Simulation summary

r2SCAN meta-GGA run on hexagonal ScZn₂ (P6₃/mmc) finished: dν/dP of the highest-wavenumber mode = 5.2 cm-1/GPa, Grueneisen coefficient of the highest-lying vibrational mode = 1.87, lowest mode Grüneisen parameter γ_i, excluding modes below 50 cm-1 = 1.31, bulk modulus = 92 GPa
r²SCAN+U and HSE06 run on monoclinic O₁₉Sr₈V₆ (C2) finished: maximum longitudinal piezoelectric coefficient e_33* = 0.58 C/m², maximum longitudinal piezoelectric coefficient d_33* = 2.5 pC/N, maximum shear piezoelectric charge constant = 2.0 pC/N, absolute value of the hydrostatic piezoelectric charge coefficient = 2.0 pC/N, highest longitudinal piezoelectric coefficient g = 16.0 mV m/N, maximum k_t² = 0.9 %
r²SCAN with spin–orbit coupling run on cubic SrTiO3 (Pm-3m), holes finished: 600 K Seebeck coefficient when doped to 1e+18 carriers per cubic centimeter = 802 μV K⁻¹, 600 K Seebeck coefficient when doped to 1e+19 carriers per cubic centimeter = 604 μV K⁻¹, 600 K Seebeck coefficient when doped to 1e+20 carriers per cubic centimeter = 406 μV K⁻¹, 600 K Seebeck coefficient when doped to 1e+21 carriers per cubic centimeter = 213 μV K⁻¹
r2SCAN meta-GGA run on 4H-Ag finished: plasma energy ħω_p along a = 9.2 eV, c-axis plasma frequency = 9.2 eV; vs experiment: Ag (Fm-3m): plasma energy = 9 eV (approximate, Drude plasma energy), plasma energy = 9.01 eV (Drude fit by eye to infrared optical constants)
r²SCAN+rVV10 run on beta-BeI₂, 600 K finished: frequency below which phonons contribute 50% of κ_L = 20 cm-1, frequency below which phonons contribute 90% of κ_L = 81 cm-1
r2SCAN meta-GGA run on SrAgF4 (I4/mcm) finished: average phonon frequency of the Ag atoms = 147 cm-1, average phonon frequency of the Sr atoms = 146 cm-1, average phonon frequency of the F atoms = 255 cm-1
r2SCAN meta-GGA run on Sc3ZrO6 (P21/m) finished: average on-site force constant of Sc = 248 N/m, average on-site force constant of Zr = 240 N/m, average on-site force constant of O = 188 N/m
HSE06 with spin–orbit coupling run on PbBrCl (Pnma), electrons finished: highest power factor normalised by the relaxation time at 300 K = 14 ×10¹⁰ W/(m K² s), highest power factor normalised by the relaxation time at 600 K = 27 ×10¹⁰ W/(m K² s), highest power factor normalised by the relaxation time at 900 K = 37 ×10¹⁰ W/(m K² s)
HSE06 with spin–orbit coupling run on hexagonal La₂O₂S, free carriers (electrons) finished: 900 K Seebeck coefficient when doped to 1e+18 carriers per cubic centimeter = -727 μV K⁻¹, 900 K Seebeck coefficient when doped to 1e+19 carriers per cubic centimeter = -529 μV K⁻¹, 900 K Seebeck coefficient when doped to 1e+20 carriers per cubic centimeter = -335 μV K⁻¹, 900 K Seebeck coefficient when doped to 1e+21 carriers per cubic centimeter = -164 μV K⁻¹
r²SCAN+rVV10 run on tetragonal BaTe₃ (P-42₁m), 300 K finished: lattice contribution to the thermal conductivity = 0.84 W/mK, lattice thermal conductivity κ_pure of isotopically pure material = 0.84 W/mK, lattice thermal conductivity including grain-boundary scattering (100 nm grains) = 0.69 W/mK, thermal diffusivity of the lattice = 0.72 mm²/s, C_V = 1.16 MJ/(m³ K), C_v-weighted anharmonic phonon linewidth as % of frequency = 2.8
r2SCAN meta-GGA run on cubic BiK₃O₃ (I-43m) finished: vibrational frequency with the highest IR intensity = 494 cm-1, integrated intensity of the strongest infrared absorption band = 1231 km/mol, total infrared intensity = 2348 km/mol, highest longitudinal-optic (LO) polar mode frequency = 578 cm-1
r2SCAN meta-GGA run on rhombohedral GaO₂₄P₆Sb₃ (R3) finished: maximum phonon frequency = 1324 cm-1, highest zone-center longitudinal optical phonon frequency = 1324 cm-1, first moment of the normalized phonon density of states = 515 cm-1, Debye temperature θ_D from the average phonon frequency = 989 K, widest phononic band gap = 287 cm-1, E_ZPE = 95.9 meV/atom
HSE06 with spin–orbit coupling run on wakefieldite (O₄VY), free carriers (electrons) finished: highest power factor normalised by the relaxation time at 300 K = 4.4 ×10¹⁰ W/(m K² s), highest power factor normalised by the relaxation time at 600 K = 12 ×10¹⁰ W/(m K² s), highest power factor normalised by the relaxation time at 900 K = 20 ×10¹⁰ W/(m K² s)
r2SCAN meta-GGA run on rhombohedral GaPSZn (R3m) finished: average longitudinal optical (LO) phonon energy = 43 meV
r²SCAN with spin–orbit coupling run on tetragonal CuOScSe (P4/nmm) finished: undoped Seebeck coefficient at 900 K in the density-of-states scattering model = 423 μV K⁻¹
r²SCAN+U run on monoclinic MoO₆Sr₂Y (C2/m) finished: E_form = -3.07 eV atom⁻¹
r2SCAN meta-GGA run on chalcopyrite AgAlSe₂ (I-42d), Ag 3d XPS peak, reference: silver, in space group 225 finished: binding energy with respect to the top of the valence band = 367.28 eV, ΔBE = -1.02 eV, initial-state BE shift = -2.05 eV, final-state contribution to the CLS = 1.04 eV
r²SCAN with spin–orbit coupling run on monoclinic Ba₃Li₄Sn₈ (C2/m) (remark: The undoped crystal's own electrons and holes change the coefficient by 10 μV/K or more up to 10²⁰ per cm³ at 300 K, up to 10²¹ at 600 K and up to 10²¹ at 900 K, and the second set's often at heavier doping and lower temperature too. Those values, of which some even have their sign reversed, hang on the overlap, and on giving electrons and holes the same relaxation time. r2SCAN can close a real gap. HSE06 gives these bands no gap) finished: equilibrium electron-hole pair density of the undoped crystal at 300 K = 3e+20 per cm³, equilibrium electron-hole pair density of the undoped crystal at 600 K = 3.4e+20 per cm³, equilibrium electron-hole pair density of the undoped crystal at 900 K = 4.2e+20 per cm³
r²SCAN+rVV10 run on monoclinic O₂Se (Cc) (remark: without LO-TO splitting) finished: highest Γ-point phonon frequency = 958 cm-1
r2SCAN meta-GGA run on SrB4S7 (Pmn21) finished: shortest B–S bond length = 1.89 Å, shortest Sr–S bond length = 3.13 Å
r2SCAN meta-GGA run on AlTaO4 (C2/m), at 600 K finished: frequency below which phonons contribute 50% of κ_L = 66 cm-1, frequency below which phonons contribute 90% of κ_L = 202 cm-1
r2SCAN meta-GGA run on cubic Cr₄CuFeSe₈ (F-43m) finished: formation energy relative to the convex hull = 0.0 meV/atom, cohesive energy = 3.78 eV atom⁻¹, density ρ = 5.59 g cm⁻³
r²SCAN+rVV10 run on trigonal HgSeSn (P3m1) finished: F_vib(50 K) = 12 meV/atom, F_vib(100 K) = 1 meV/atom, F_vib(200 K) = -36 meV/atom, F_vib(298 K) = -85 meV/atom, F_vib(600 K) = -280 meV/atom, F_vib(1000 K) = -598 meV/atom
r²SCAN+rVV10 and r²SCAN run on triclinic AlPSSe₃ (P1) (remark: signs depend on the cell's orientation) finished: piezo constant e21 = -0.04 C/m², piezo constant e22 = 0.02 C/m², piezo constant e23 = -0.01 C/m², piezo constant e24 = 0.03 C/m², piezo constant e25 = -0.04 C/m², piezo constant e26 = 0.01 C/m²